Formula & Space group & measured & Method & Remark & Result \\
\hline
molybdenum(IV) telluride & P6$_{3}$mc, #186 & MoTe2 (P21/m): formation enthalpy -84 kJ/mol (powder, 298.15 K, quoted from O'Hare and Hope) & rev-vdW-DF2 & - & ΔE$_{f}$ -0.10 eV per atom \\
Cs$_{2}$Sr$_{2}$AsSb & P4mm, #99 & - & SevenNet-0 (machine-learned potential) & doubtful: it relaxed to a cell whose proportions differ from the given one's by over 8% & ΔE$_{f}$ -0.76 eV per atom \\
MnIrNiAl & Pmmm, #47 & - & WC & - & magnetization M 1.08 μB/atom \\
CrMnO$_{2}$F$_{2}$ & Cmmm, #65 & - & rVV10 & without LO-TO splitting & highest Γ-point phonon frequency 638 1/cm \\